PBE+D3 run on Cd2SSe in R3m finished: C33 = 86.47 GPa, C44 = 12.49 GPa, Poisson's ratio (Hill) = 0.381, isotropic aggregate VP = 3.853 km/s, vt (polycrystal) = 1.691 km/s, θD from the mean sound velocity = 189.4 K
DFT-r2SCAN run on Zn2MgTe3 in P3m1, No. 156 finished: C33 = 83.94 GPa, C44 = 16.34 GPa
DFT-PBE run on ordered Sn0.2Si0.8C in I-4m2, No. 119 finished: C33 = 332.2 GPa, C44 = 188.6 GPa, Poisson's ratio (Hill) = 0.184, empirically estimated Vickers hardness = 23.14 GPa, isotropic aggregate VP = 9.723 km/s, vt (polycrystal) = 6.048 km/s
DFT-PBEsol run on MoTiN2 in P63/mmc, No. 194 finished: C33 = 797.7 GPa, C44 = 239.6 GPa
DFT-PBEsol run on GeSi5 in I-4m2, No. 119 finished: C33 = 150.1 GPa, C44 = 72.57 GPa
DFT (LDA) run on matlockite PbFCl in P4/nmm finished: C33 = 86.65 GPa, C44 = 22.92 GPa, Poisson's ratio (Hill) = 0.343, isotropic aggregate VP = 3.617 km/s, vt (polycrystal) = 1.770 km/s, θD from the mean sound velocity = 221.8 K
DFT-PBE run on InSc2YN4 in I4/mmm, No. 139 finished: C33 = 303.9 GPa, C44 = 122.9 GPa, Poisson's ratio (Hill) = 0.233, isotropic aggregate VP = 7.582 km/s, vt (polycrystal) = 4.472 km/s, θD from the mean sound velocity = 630.7 K
DFT (LDA) run on ordered Si0.5Ge0.5 in P-6m2, No. 187 finished: C33 = 194.8 GPa, C44 = 44.32 GPa, Poisson's ratio (Hill) = 0.225, empirically estimated Vickers hardness = 8.598 GPa, isotropic aggregate VP = 6.361 km/s, vt (polycrystal) = 3.788 km/s
DFT-PBE run on ZrSiTe in P4/nmm, No. 129 finished: C33 = 19.51 GPa, C44 = 22.05 GPa, Poisson's ratio (Hill) = 0.154, isotropic aggregate VP = 3.706 km/s, vt (polycrystal) = 2.370 km/s, θD from the mean sound velocity = 273.0 K
PW91 run on ordered In0.5Ga0.5Se in P4/mmm, No. 123 finished: C33 = 81.98 GPa, C44 = 19.49 GPa, Poisson's ratio (Hill) = 0.339, isotropic aggregate VP = 3.646 km/s, vt (polycrystal) = 1.799 km/s, θD from the mean sound velocity = 207.8 K
DFT-PBEsol run on anatase HfO2 in I41/amd, No. 141 finished: C33 = 227.9 GPa, C44 = 25.74 GPa, Poisson's ratio (Hill) = 0.386, isotropic aggregate VP = 5.566 km/s, vt (polycrystal) = 2.397 km/s, θD from the mean sound velocity = 334.5 K; vs expt.: HfO2 (P21/c): Debye temperature = 484 K (polycrystal, from elastic constants, from sonic-resonance elastic moduli); HfO2 (phase not stated): Poisson's ratio = 0.25 (bulk value)
DFT-PBE run on tetragonal Al3Zr finished: C33 = 203.5 GPa, C44 = 83.09 GPa, Poisson's ratio (Hill) = 0.179, isotropic aggregate VP = 7.253 km/s, vt (polycrystal) = 4.536 km/s, θD from the mean sound velocity = 573.4 K; vs expt.: C33 = 208.3 GPa (295 K), C44 = 87.2 GPa (295 K), Poisson's ratio = 0.19 (single crystal), Debye temperature = 575 K (from elastic constants, from measured room-temperature elastic constants)